Calculated properties

Task: estimate the PBEsol result for Au (space group Fm-3m).
Answer: elastic constant C44 35.17 GPa, polycrystalline transverse sound velocity 1.112 km s⁻¹ and Debye temperature from elastic wave velocities 146.4 K
Experimentally, it has a C44 of 42.4 GPa (cubic, 298 K), a transverse speed of sound of 1200 m/s (293 K, hard drawn) and a Debye temperature of 165 K (compiled low-temperature limit).

Q: What does PBEsol give for β-NiGa?
A: The elastic constant C44 is 95.65 GPa and the Poisson's ratio from the Hill-averaged bulk and shear moduli is 0.374.

Q: What does PET-OMAD-S (machine-learned potential) give for NiAs-type titanium monosulfide?
A: The elastic constant C44 is 168.1 GPa, the Poisson's ratio from the Hill-averaged bulk and shear moduli is 0.195, the longitudinal acoustic velocity (polycrystalline average) is 7.745 km s⁻¹, the polycrystalline transverse sound velocity is 4.768 km s⁻¹ and the Debye temperature from elastic wave velocities is 646.1 K.

Task: estimate the PET-MAD-S 1.6 (machine-learned potential) result for Sc2InAlN4 (space group R3m).
Answer: elastic constant C44 131.0 GPa, Poisson's ratio from the Hill-averaged bulk and shear moduli 0.230, longitudinal acoustic velocity (polycrystalline average) 8.530 km s⁻¹, polycrystalline transverse sound velocity 5.050 km s⁻¹ and Debye temperature from elastic wave velocities 752.6 K